Computed values

Calculations on GaAl3N3P (Amm2, no. 38) with PET-OMat-S (machine-learned potential) (remark: without LO-TO splitting) yield a maximum zone-center phonon frequency (no LO-TO splitting) of 584 cm-1.
Calculations on intermetallic Ti6PdSn2 (P-62m, no. 189) with MACE-MPA-0 (machine-learned potential) (remark: without LO-TO splitting) yield a maximum zone-center phonon frequency (no LO-TO splitting) of 209 cm-1.
Calculations on intermetallic MgTaPd6 (P4/mmm, no. 123) with hybrid DFT (HSE06) (remark: without LO-TO splitting) yield a maximum zone-center phonon frequency (no LO-TO splitting) of 240 cm-1.
Calculations on ordered Ag2LiIn0.5Ga0.5 (P4/mmm, no. 123) with PET-OMat-S (machine-learned potential) (remark: without LO-TO splitting) yield a maximum zone-center phonon frequency (no LO-TO splitting) of 317 cm-1.
Calculations on NiSnF6 (R-3) (-3% uniaxial strain along [0001]) with MACE-MPA-0 (machine-learned potential) (remark: without LO-TO splitting) yield a maximum zone-center phonon frequency (no LO-TO splitting) of 601 cm-1.
Calculations on In4NPAs2 (R3m) (+2% uniaxial strain along [1-100]) with SevenNet-0 (machine-learned potential) (remark: without LO-TO splitting) yield a maximum zone-center phonon frequency (no LO-TO splitting) of 462 cm-1.
Calculations on FeB4 (iron boride) (Immm, no. 71) with DFT (r2SCAN) (remark: without LO-TO splitting) yield a maximum zone-center phonon frequency (no LO-TO splitting) of 989 cm-1.
With hybrid DFT (HSE06), we obtain for intermetallic TiPd7 (I4/mmm, no. 139) (remark: without LO-TO splitting) a maximum zone-center phonon frequency (no LO-TO splitting) of 226 cm-1.
With PET-OMAD-S (machine-learned potential), we obtain for TiMo2Si2C5 (R3m, no. 160) (remark: without LO-TO splitting) a maximum zone-center phonon frequency (no LO-TO splitting) of 787 cm-1.
With DFT-LDA, we obtain for CO2-I (remark: without LO-TO splitting) a maximum zone-center phonon frequency (no LO-TO splitting) of 2410 cm-1. Experiment gives CO2 (alpha-CO2 (cubic), Pa-3) a highest zone-centre phonon of 2344 cm⁻¹ (film, 65 K, infrared transmission spectroscopy).
With DFT (r2SCAN), we obtain for ThCr2Si2-type SrCo2Si2 (I4/mmm, no. 139) (+1% biaxial strain parallel to (001), zero out-of-plane strain) (remark: without LO-TO splitting) a maximum zone-center phonon frequency (no LO-TO splitting) of 389 cm-1.
With DFT (r2SCAN), we obtain for BeMg3Te4 (beryllium magnesium telluride) (I-42m, no. 121) (remark: without LO-TO splitting) a maximum zone-center phonon frequency (no LO-TO splitting) of 411 cm-1.
Calculations on cubic Laves phase NbCr2 (+1.2% [110] uniaxial strain) with PET-OMat-S (machine-learned potential) (remark: without LO-TO splitting) yield a maximum zone-center phonon frequency (no LO-TO splitting) of 388 cm-1.
Calculations on HfMoS3Te (P3m1, no. 156) (at 1 GPa) with r²SCAN+D3(BJ) (remark: without LO-TO splitting) yield a maximum zone-center phonon frequency (no LO-TO splitting) of 439 cm-1.
With DFT (PBEsol), we obtain for L10 CoPt (P4/mmm, no. 123) (remark: without LO-TO splitting) a maximum zone-center phonon frequency (no LO-TO splitting) of 224 cm-1.
With MACE-MPA-0 (machine-learned potential), we obtain for Cu2ZnY2Se5 (copper zinc yttrium selenide) (Cm, no. 8) (lattice fixed to that of Cu2ZnIn2Se5) (remark: without LO-TO splitting) a maximum zone-center phonon frequency (no LO-TO splitting) of 233 cm-1.
With DFT (PBEsol), we obtain for In2SSe2 (Imm2) (remark: without LO-TO splitting) a maximum zone-center phonon frequency (no LO-TO splitting) of 331 cm-1.
Calculations on NaBaIrH6 (sodium barium iridium hydride) (F-43m, no. 216) with DFT (PBEsol) (remark: without LO-TO splitting) yield a maximum zone-center phonon frequency (no LO-TO splitting) of 2014 cm-1.
With DFT (PBEsol), we obtain for intermetallic MgLaZn (P-62m, no. 189) (remark: without LO-TO splitting) a maximum zone-center phonon frequency (no LO-TO splitting) of 259 cm-1.
With MACE-MPA-0+D3(BJ) (machine-learned potential), we obtain for La2LuAlO6 (lanthanum lutetium aluminum oxide) (P21/c, no. 14) (remark: without LO-TO splitting) a maximum zone-center phonon frequency (no LO-TO splitting) of 671 cm-1.
With PET-MAD-S 1.6+D3(BJ) (machine-learned potential), we obtain for CsGeSe3 (P-1) (remark: without LO-TO splitting) a maximum zone-center phonon frequency (no LO-TO splitting) of 308 cm-1.
Calculations on infinite-layer LaNiO2 ((100) biaxial strain, ε = -3%) with DFT (PBEsol) (remark: without LO-TO splitting) yield a maximum zone-center phonon frequency (no LO-TO splitting) of 650 cm-1.
Calculations on Zr2N2Te (P63/mmc, no. 194) ((0001) biaxial strain, ε = -1%) with DFT (r2SCAN) (remark: without LO-TO splitting) yield a maximum zone-center phonon frequency (no LO-TO splitting) of 583 cm-1.
Calculations on HfIn3N4 (Pm-3m) (+0.8% biaxial strain in the (110) plane) with MACE-MPA-0 (machine-learned potential) (remark: without LO-TO splitting) yield a maximum zone-center phonon frequency (no LO-TO splitting) of 402 cm-1.